r2SCAN meta-GGA predicts that a neutral missing Cd atom (v_{Cd}) in chalcopyrite CdSiAs2 has a change of the net moment by a vacancy of 0.00 μB.

r2SCAN+rVV10 gives monoclinic Ce4H7N7 [Cm, monoclinic] an energy of formation of -0.97 eV/atom.

r2SCAN+D4 predicts that tetragonal NbON [P4/nmm, tetragonal] has a net moment of 0.00 μB/atom.

r2SCAN meta-GGA gives monoclinic Zn6Cd4Ba5O15 [C2/m, monoclinic] an energy of formation of -1.91 eV/atom.

HSE06 hybrid DFT gives orthorhombic ZnNa2S2 [Ibam, orthorhombic] a computed band gap of 3.66 eV.

r2SCAN+rVV10 predicts that the (0001) surface of AsI3 [R-3] has a semilocal electron affinity of 3.86 eV and a semilocal ionisation energy of 6.16 eV.

r2SCAN+rVV10 gives BaAsSe3 [P21/c] an energy of formation of -1.05 eV/atom.

r2SCAN meta-GGA predicts that GaTi4C3 MAX phase has a volume of 11.9 Å³/atom.

DFT (PBEsol) predicts that CsCl-type RuSi [Pm-3m] has a density of 8.70 g/cm³ and a states at Fermi level of 0.13 per eV per atom. In the lab, RuSi (Pm-3m) shows a density of 8.5 g/cm³ (β, B2).

r2SCAN meta-GGA predicts that a (0001) slab of hexagonal CuTmGe [P63mc, hexagonal] (remark: on the Tm side of (0001), nearest to Tm) has an energy of CH4's fragments side by side in r2SCAN of -1.51 eV.

r2SCAN+rVV10 gives wurtzite AlAs a volume of 22.7 Å³/atom. Measurements on AlAs (F-43m) find a volume of 22.67 Å³/atom (diffraction).

DFT (PBE) gives cubic TcV [Pm-3m, cubic] a net moment of 0.00 μB/atom.

r2SCAN meta-GGA predicts that hexagonal HgTi2N [P63/mmc, hexagonal] has an energy of formation of -1.14 eV/atom.

r2SCAN meta-GGA predicts that hcp Y [P63/mmc, hexagonal] (no spin) has a density of 4.41 g/cm³, a cohesive energy of 4.08 eV/atom and a states at Fermi level of 1.82 per eV per atom. Experiment gives Y (hcp, P63/mmc) a density of 4.47 g/cm³ (293 K). Experiment gives Y (hexagonal, P63/mmc) a cohesive energy of 4.38 eV per atom.

r2SCAN+rVV10 gives InAlF6 [R-3] a mean electron mass of 0.61 m_e.

r2SCAN+rVV10 gives half-Heusler RhTiSb a density of 8.03 g/cm³, an energy above competing phases of -268 meV/atom and a cohesive energy of 5.45 eV/atom.

an estimate of Eu²⁺'s light (r2SCAN+U ΔSCF and a learned potential's force constants, scaled to measurement) gives orthorhombic SrLiBr3 [Pnma, orthorhombic] an estimated energy of Eu²⁺'s 5d-4f emission of 3.01 eV.

r2SCAN meta-GGA predicts that orthorhombic NaAl(CO3)(OH)2 [Imma, orthorhombic] has a density of 2.45 g/cm³, an energy above competing phases of -11 meV/atom and a cohesive energy of 5.09 eV/atom. In experiments on it, the density is 2.44 g/cm³ (dawsonite, specific gravity).

r2SCAN meta-GGA predicts that the (001) surface of ReOs [Pmma] has a surface energy of 3.20 J/m2.

r2SCAN+rVV10 gives calcite-type InBO3 [R-3c, rhombohedral] an energy of formation of -2.34 eV/atom.

r2SCAN+U, scaled to measurement predicts that orthorhombic ZnK2Si2O6 [C2221, orthorhombic] has an energy of Mn²⁺'s emission from r2SCAN+U of 2.34 eV.

r2SCAN+rVV10 gives orthorhombic CdBrCl [Pna21, orthorhombic] a volume of 26.2 Å³/atom.

HSE (32% exact exchange) with Kumagai-Oba charge correction gives Sn in Al26Ga20B2N48 at −1% strain a (+/−) depth of 0.221 eV and a correlation energy U of 0.190 eV.

r2SCAN (Freysoldt) predicts that three-coordinated O vacancy next to La and Al dopants in the polar phase of HfO2 (Δμ(O) = −2 eV) has a relaxation energy of the first electron of 0.964 eV, an optical depth of the first electron of 2.04 eV and a binding energy of 3.00 eV.

DFT (PBEsol) predicts that orthorhombic MoNa2O4 [Fddd, orthorhombic] has a volume of 15.1 Å³/atom. In experiments on MoNa2O4 (Fd-3m), the volume is 13.50 Å³/atom (298 K, diffraction).

r2SCAN meta-GGA predicts that orthorhombic ZrGeSi2 [Cmcm, orthorhombic] has an energy of formation of -0.44 eV/atom.

r2SCAN+rVV10 predicts that tetragonal InMg2KCl6 [P4/mmm, tetragonal] has a net moment of 0.00 μB/atom.

HSE (33% exact exchange) defect and phase energies in mass action gives silver-doped ZnTe with a dopant concentration of 10^20.7 cm⁻³, annealed at 500 °C after growth at 1000 °C, an anion share of 1 and a hydrogen partial pressure of 10^−1 bar a supersaturation of 0.166 eV.

r2SCAN meta-GGA predicts that a H interstitial defect (H_{i}) in hexagonal Al6ThHo [P-6m2, hexagonal] (remark: 4f moments left out) has a binding energy of one added H atom of -0.30 eV, a volume that one added H atom takes up of 1.3 Å³ and a change of the cell's net moment with one H atom added of 0.00 μB.

r2SCAN+rVV10 predicts that chalcopyrite GaLiTe2 [I-42d, tetragonal] has a volume of 29.5 Å³/atom.

r2SCAN meta-GGA gives tetragonal Pb2CsF5 [I4/mcm, tetragonal] a net moment of 0.00 μB/atom.

r2SCAN meta-GGA gives a (10-11) slab of Chevrel phase Mo6CaS8 a surface energy of 0.59 J/m2.